Simulation summary

[DFT (PBEsol)] Sc5Pd4Al (P4/mmm): volume = 17.8 Å³/atom
[DFT (PBEsol)] ordered Sn0.5Ge0.5 (Cm): volume = 28.6 Å³/atom
[DFT (r2SCAN)] Rb6Li2Ag4BiSb3 (Cm): volume = 35.4 Å³/atom
[DFT (r2SCAN)] HfZr2Rh2NiAl3 (Amm2): volume = 16.6 Å³/atom
[DFT (r2SCAN)] MnFe2Ni3 (P4/nmm) (remark: doubtful: it relaxed to a cell whose proportions differ from the given one's by over 8%): volume = 11.6 Å³/atom
[DFT (r2SCAN)] CaAuAgIn (F-43m): volume = 21.3 Å³/atom
[DFT (PBEsol)] ordered CuInTe1.5S0.5 (C2): volume = 27.1 Å³/atom
[DFT (r2SCAN)] RuNiGeSi (P21): volume = 12.7 Å³/atom
[PET-OMat-S (machine-learned potential)] ordered Si0.25Ge0.75O2 (P21212): volume = 15.5 Å³/atom
[DFT (r2SCAN)] HgGa2Se2Te2 (C2): volume = 29.5 Å³/atom
[DFT (r2SCAN)] ordered Ga0.4Al0.6As0.6Sb0.4 (Imm2): volume = 25.3 Å³/atom
[DFT (r2SCAN)] CsHg2TlTe2Se2 (C2): volume = 39.2 Å³/atom
[SevenNet-l3i5+D3(BJ) (machine-learned potential)] ZrO2I2 (P-1): volume = 26.2 Å³/atom
[r2SCAN+D3(BJ)] ordered Hf0.75Zr0.25S2 (R-3m): volume = 22.8 Å³/atom
[PET-OMAD-S (machine-learned potential)] Cd4Hg2S3Te3 (Cm): volume = 29.3 Å³/atom
[DFT (PBEsol)] V8Mo (I4/mmm): volume = 13.2 Å³/atom
[DFT (PBEsol)] Ca2V2O7 (C2/m): volume = 14.5 Å³/atom
[PET-MAD-S 1.6 (machine-learned potential)] GePbC (P-3m1): volume = 20.3 Å³/atom
[r2SCAN+rVV10] Y4Ge2N (I4/mmm): volume = 22.6 Å³/atom
[r2SCAN+rVV10] BaCrS2 (P4/nmm): volume = 24.0 Å³/atom
[MACE-MPA-0 (machine-learned potential)] ZrCo6Si6 (P6/mmm): volume = 12.1 Å³/atom
[SOGGA] SrAg2GaSi (I4mm): volume = 20.1 Å³/atom
[DFT (r2SCAN)] Cu2FeSnS4 (I-42m) (remark: not the ground state): volume = 19.7 Å³/atom; vs measured: volume = 19.91 Å³/atom (diffraction)
[SevenNet-0 (machine-learned potential)] CsBaTeF (P4/nmm) (remark: doubtful: it relaxed to a cell whose proportions differ from the given one's by over 8%): volume = 35.1 Å³/atom